Task: estimate the PBEsol result for a N_O center in tetragonal ruthenium oxide RuO2 (P4_2/mnm) (1 in 16).
Answer: energy of substitution 2.32 eV

Task: estimate the PBE result for the (10-10) surface plane of trigonal iron silicide Fe2Si (P-3m1) (13.6 Å film).
Answer: calculated band gap 0.00 eV

Q: What does LDA give for the (100) surface plane of MnP-type IrSi (5.6 Å film) (remark: doubtful: it includes the strain energy of another functional's geometry)?
A: The specific surface energy is 3.16 J/m².

Q: What does PW91 give for the (11-20) surface of Cd2ZnTe3 (P3m1) (6.7 Å film)?
A: The ionization potential is 5.24 eV.

Task: estimate the optB88-vdW result for Ni substituting for Fe in rhombohedral BiFeO3 (R3c) (1 in 6).
Answer: calculated max. energy gap near EF 0.288 eV and calculated energy gap between occupied and unoccupied states 0.000 eV

Q: What does PET-OMat-S (machine-learned potential) give for a Ga_Sb× center in trigonal ordered In0.5Ga0.5As0.5Sb0.5 (P3m1) (36-atom cell, from the pure elements)?
A: The energy of formation is 1.17 eV.

Task: estimate the rSCAN result for orthorhombic TiGe2O6 (C222).
Answer: calculated band gap 4.71 eV

Q: What does optB88-vdW give for a free-standing 2D crystal of monoclinic ordered W0.5Mo0.5SSe (Cm) (3 layers) (remark: doubtful)?
A: The electron affinity (EA) is 3.66 eV.

As measured, HfSe1.5S0.5 (alloy, P-3m1) has a band gap of 1.35 eV (300 K, optical absorption edge).
Q: What does PBE0@PBE give for monoclinic ordered HfSe1.5S0.5 (Cm)?
A: The calculated band gap is 1.77 eV.

Q: What does PBE give for a V_Ge× center in trigonal GeSi2 (P-3m1) (under +1% of biaxial strain in the (0001) plane ({111} on the underlying cubic axes), 24-atom cell, Si-rich) (remark: doubtful: it includes the strain energy of another functional's geometry)?
A: The energy of formation is 2.96 eV.

Q: What does LDA give for the (010) surface plane of monoclinic ordered Sn0.25Ge0.75Se0.5Te0.5 (Cm) (4.1 Å film)?
A: The ionization potential is 4.91 eV.

Task: estimate the PBE result for an Al_Ge center in monoclinic GeSi2O6 (C2) (16.7% Al).
Answer: net μ_spin per cell 1 μ_B and maximum spin magnetic moment on a single atom 0.152 μ_B

Q: What does PBE give for the (111) surface of CuAl3 (Pm-3m) (6.7 Å film) (remark: doubtful: it includes the strain energy of another functional's geometry)?
A: The specific surface energy is 0.72 J/m².

Task: estimate the MACE-MPA-0+D3(BJ) (machine-learned potential) result for a V_N× center (next to 1 Al, 1 Ga and 2 Sc) in monoclinic ordered Sc0.25Ga0.25Al0.5N (Pm) (under +3% of biaxial strain in the (010) plane ({11-20} on the underlying hexagonal axes), 32-atom cell, from the pure elements).
Answer: energy of formation 3.85 eV

Q: What does PBEsol give for the (010) surface plane of orthorhombic MoMn intermetallic (Cmmm) (8.5 Å film)?
A: The specific surface energy is 2.91 J/m².

Task: estimate the LDA result for the (010) surface of SnSiO4 (Cmmm) (13.0 Å film).
Answer: electron affinity (EA) 6.30 eV

Task: estimate the PET-OMat-S (machine-learned potential) result for the (10-10) surface plane of breithauptite (NiSb) (P6_3/mmc) (13.7 Å film).
Answer: specific surface energy 0.89 J/m²

Task: estimate the HSEsol result for a free-standing 2D crystal of rhombohedral GeBi2S2Te2 (R3m) (1 layer) (remark: doubtful).
Answer: ionization potential 6.08 eV

Q: What does PBE give for the (010) surface of MgLa2TiO6 (P21/c) (8.4 Å film)?
A: The calculated minimum direct energy gap is 3.116 eV.

Task: estimate the HSE06@PBE result for the (100) surface plane of argutite (GeO2) (4.4 Å film).
Answer: ionization potential 9.96 eV

Task: estimate the PBE+D3(BJ) result for a S_Mo× center in trigonal tantalum molybdenum sulfide TaMoS4 (P-3m1) (36-atom cell) (remark: doubtful).
Answer: average DOS within approximately ±0.4 eV of the Fermi level 0.427 states/eV per atom

Task: estimate the PBE result for the (100) surface plane of orthorhombic cobalt boride CoB (Pnma) (10.3 Å film).
Answer: mean distance to the closest neighbouring atom 1.935 Å, film thickness measured between the outermost atomic centers 9.240 Å and closest atom–atom distance 1.801 Å

When GaSe (P63/mmc) is measured, the band gap is 2.09 eV (hexagonal).
Q: What does LDA give for β-GaSe (P63/mmc)?
A: The calculated band gap is 0.70 eV.

Task: estimate the LDA result for tetragonal ordered Sn0.75Ge0.25O2 (I-42m).
Answer: formation energy -1.77 eV/atom